{"compound": "ZnCu3Ti", "space_group": "Cmcm, no. 63", "system": "(001) surface plane", "method": "r2SCAN", "remark": "on (001), with the saddle 0.28 eV below the gas", "barrier to splitting gaseous H2 in r2SCAN [eV]": 0}
{"compound": "TiSnSe3", "space_group": "Pnma", "method": "HSE06+D3", "calculated least direct gap [eV]": 0.38, "calculated band gap with spin-orbit coupling [eV]": 0.36, "density [g/cm³]": 5.89, "energy above competing phases [meV/atom]": 27}
{"compound": "TaHfC2", "space_group": "R-3m, no. 166", "system": "point defect Cl_i", "method": "r2SCAN", "change of the cell's net moment with one Cl atom added [μB]": 0.00}
{"compound": "LiBa4CuO10C2", "space_group": "I-42m, no. 121", "method": "r2SCAN", "bulk modulus [GPa]": 77}
{"compound": "Hg3Mo2O9", "space_group": "P21/m", "system": "(001) surface", "method": "r2SCAN", "remark": "from the mean of two unlike faces", "semilocal electron affinity [eV]": 3.88, "semilocal ionisation energy [eV]": 6.43}
{"compound": "AlZnPt2", "space_group": "Fm-3m, no. 225", "system": "(221) surface plane", "method": "r2SCAN", "work function [eV]": 4.75}
{"compound": "V6CrGa", "space_group": "I4/mmm", "method": "r2SCAN", "remark": "the magnetic order is undecided", "net moment [μB per atom]": 0.00}
{"compound": "PtBiSe", "space_group": "P213, no. 198", "system": "(100) surface plane", "method": "RPBE", "adsorption energy of CO by RPBE [eV]": -0.61, "adsorption energy of COOH by RPBE [eV]": -0.41, "adsorption energy of CO less that of COOH by RPBE [eV]": -0.20}
{"compound": "ordered Ta0.625Nb0.375", "space_group": "P4/mmm, no. 123", "method": "r2SCAN", "adsorption energy of F by r2SCAN [eV]": -2.201}
{"compound": "PdSr3Sb2", "space_group": "Pnma, no. 62", "method": "r2SCAN", "shear modulus [GPa]": 23, "Young's modulus [GPa]": 58}
{"compound": "CdCN2", "space_group": "R-3m, no. 166", "method": "r2SCAN", "volume [Å³ per atom]": 13.2, "measured": "volume = 13.10 Å³/atom (diffraction)"}
{"compound": "TiGe", "space_group": "Pnma, no. 62", "system": "(001) surface plane", "method": "r²SCAN+rVV10", "surface energy [J/m²]": 1.57}